Compound & Space group & Case & Functional & Result & observed \\
\hline
A15 Nb3Pt & Pm-3n & [110] axis strained uniaxially by -1% & DFT (PBEsol) & mass per unit volume 11.71 g/cc; ⟨dNN⟩ 2.632 Å; minimum first-shell distance around Nb 2.556 Å; longest Nb–neighbour distance in the first coordination sphere 3.155 Å; mean transverse strain ε_trans 0.346 % & unstrained Nb3Pt (Pm-3n): density = 11.5 g/cm³ \\
ordered CsSrBr0.5Cl2.5 & I4/mmm & - & r2SCAN meta-GGA & mass per unit volume 3.100 g/cc; ⟨dNN⟩ 3.084 Å; cell length a 8.009 Å; unit-cell edge length c 11.66 Å; average nearest-neighbor distance at the 6-coordinate Sr site 2.860 Å & - \\
In2AlSb2As & Imm2 & - & DFT (PBEsol) & mass per unit volume 5.242 g/cc; ⟨dNN⟩ 2.615 Å; cell length a 4.404 Å; cell length b 13.29 Å; unit-cell edge length c 6.225 Å; average nearest-neighbor distance at the 4-coordinate Sb site 2.765 Å & - \\
Mn3AuZn4 & Cmmm & - & DFT (PBEsol) & mass per unit volume 9.603 g/cc; ⟨dNN⟩ 2.610 Å; cell length a 7.290 Å; cell length b 7.800 Å; unit-cell edge length c 3.791 Å; average nearest-neighbor distance at the 12-coordinate Au site 2.699 Å & - \\
PbSnS2 & P4mm & - & rev-vdW-DF2 & mass per unit volume 6.368 g/cc; ⟨dNN⟩ 2.776 Å; cell length a 5.003 Å; unit-cell edge length c 4.064 Å; average nearest-neighbor distance at the 4-coordinate S site 2.803 Å & PbSnS2 (teallite, Pnma): density = 6.567 g/cm³ (calculated from X-ray cell) \\
Er2CH2 & I-4m2 & - & DFT (PBEsol) & mass per unit volume 5.694 g/cc; ⟨dNN⟩ 2.178 Å; cell length a 4.014 Å; unit-cell edge length c 12.61 Å; average nearest-neighbor distance at the 5-coordinate Er site 2.229 Å & - \\
wurtzite GaP & P63mc & - & DFT (PBE) & mass per unit volume 4.004 g/cc; ⟨dNN⟩ 2.382 Å; cell length a 3.883 Å; unit-cell edge length c 6.397 Å; average nearest-neighbor distance at the 4-coordinate Ga site 2.385 Å & GaP (F-43m): density = 4.13 g/cm³ (theoretical density); GaP (P63mc): a = 3.839, c = 6.34 Å (nanostructure, powder X-ray diffraction) \\
CuGaS2 & Ama2 & - & r2SCAN meta-GGA & mass per unit volume 4.387 g/cc; ⟨dNN⟩ 2.258 Å; cell length a 7.521 Å; cell length b 7.509 Å; unit-cell edge length c 10.58 Å & CuGaS2 (chalcopyrite, I-42d): density = 4.35 g/cm³ \\
LaScF6 & P-3m1 & - & DFT (PBE) & mass per unit volume 4.054 g/cc; ⟨dNN⟩ 2.231 Å; cell length a 4.021 Å; unit-cell edge length c 8.713 Å; average nearest-neighbor distance at the 8-coordinate La site 2.391 Å & - \\
PtRu3GeSi3 & Pm & - & DFT (PBE) & mass per unit volume 9.483 g/cc; ⟨dNN⟩ 2.448 Å; cell length a 5.772 Å; cell length b 3.083 Å; unit-cell edge length c 6.446 Å; interaxial angle β in the conventional cell 90.10 degrees & - \\
NaAg2BN2 & I4/mmm & - & DFT (PBEsol) & mass per unit volume 5.489 g/cc; ⟨dNN⟩ 1.935 Å; cell length a 3.996 Å; unit-cell edge length c 10.52 Å; average nearest-neighbor distance at the 20-coordinate Na site 3.138 Å & - \\
B3InP4 & P-4m2 & - & DFT (PBEsol) & mass per unit volume 3.939 g/cc; ⟨dNN⟩ 2.053 Å; cell length a 3.357 Å; unit-cell edge length c 10.14 Å; average nearest-neighbor distance at the 4-coordinate In site 2.463 Å & - \\
SnC & P63mc & - & DFT (PBE) & mass per unit volume 6.639 g/cc; ⟨dNN⟩ 2.197 Å; cell length a 3.588 Å; unit-cell edge length c 11.73 Å; average nearest-neighbor distance at the 4-coordinate Sn site 2.198 Å & - \\
NbCrCN & P3m1 & - & DFT (PBEsol) & mass per unit volume 7.441 g/cc; ⟨dNN⟩ 2.085 Å; cell length a 2.836 Å; unit-cell edge length c 5.476 Å; average nearest-neighbor distance at the 6-coordinate Cr site 2.054 Å & - \\
In3NPAs & Cm & - & DFT (PBEsol) & mass per unit volume 5.689 g/cc; ⟨dNN⟩ 2.338 Å; cell length a 20.83 Å; cell length b 3.951 Å; unit-cell edge length c 6.984 Å; interaxial angle β in the conventional cell 109.4 degrees & - \\
CoFe2Ni & P4/mmm & - & DFT (PBE) & mass per unit volume 8.412 g/cc; ⟨dNN⟩ 2.496 Å; cell length a 3.642 Å; unit-cell edge length c 3.413 Å; average nearest-neighbor distance at the 12-coordinate Fe site 2.522 Å & - \\